When ZrSiO₄ (I4₁/amd) (+0.5% biaxial strain in the (100) plane) is calculated with rigid-ion Morse (force field), the volume is 11.0 Å³/atom. Experimentally, unstrained ZrSiO4 (I41/amd) has a volume of 10.94 Å³/atom (diffraction).
When magnesium manganese selenide (Mg₂MnSe₃) (C2/m) (+2% biaxial strain in the (100) plane) is calculated with PBEsol, the volume is 20.3 Å³/atom.
We ran TPSS on yttrium indium nitride (YInN₂) (R3̄m) and found that its volume is 13.7 Å³/atom.
We ran MACE-MPA-0 (machine-learned potential) on tantalum niobium selenide (TaNbSe₅) (Cm) (remark: doubtful: it relaxed to a cell whose proportions differ from the given one's by over 8%) and found that its volume is 31.6 Å³/atom.